DFT results

triclinic BAs3N (P1) by r2SCAN => calculated electronic band gap 1.60 eV
tetragonal Cu2BeGeSe4 (I-4) by HSE06 with spin-orbit coupling => calculated electronic band gap 1.33 eV
rhombohedral PbSnO3 (R-3) by r2SCAN => calculated electronic band gap 3.68 eV; vs observed: PbSnO3 (Fd-3m): band gap = 2.8 eV (powder, UV-vis diffuse reflectance)
orthorhombic K40Cu7AsO16Se8 (Imm2) by HSEsol => calculated electronic band gap 1.01 eV
cubic Bi4Si3S12 (I-43d) by HSE06 => calculated electronic band gap 2.49 eV
orthorhombic NaBeN (Cmce) by QSGW => calculated electronic band gap 4.24 eV
orthorhombic BaDyCuSe3 (Cmcm) by HSE06 (remark: 4f levels left out) => calculated electronic band gap 1.73 eV
orthorhombic CuGe2N3 (Cmc2_1) by DD-RSH-CAM with spin-orbit coupling => calculated electronic band gap 3.29 eV
rhombohedral Ba4Zr3O9(TeO3) (R3m) by r2SCANh => calculated electronic band gap 3.38 eV
Ba3CaTi4O12 (Im-3m) by r2SCAN => calculated electronic band gap 2.20 eV
monoclinic Ag2VO2(PO4) (C2/m) by HSE06 => calculated electronic band gap 3.46 eV
rhombohedral Cs2CoTe3O12 (R-3m) by r2SCAN+U => calculated electronic band gap 1.40 eV